First-principles data

[DFT (PBE)] defect chalcopyrite CdIn2Te4, lattice parameters set to CdGa2Te4 values: calculated band gap = 0.86 eV; vs expt.: unstrained CdIn2Te4 (I-4): band gap 1.27 eV (optical absorption)
[GFN1-xTB (tight binding)] ordered Sn0.25Si0.25Ge0.5 in #156, uniaxial strain ε = +2.4% along [11-20]: volume = 25.7 Å³ per atom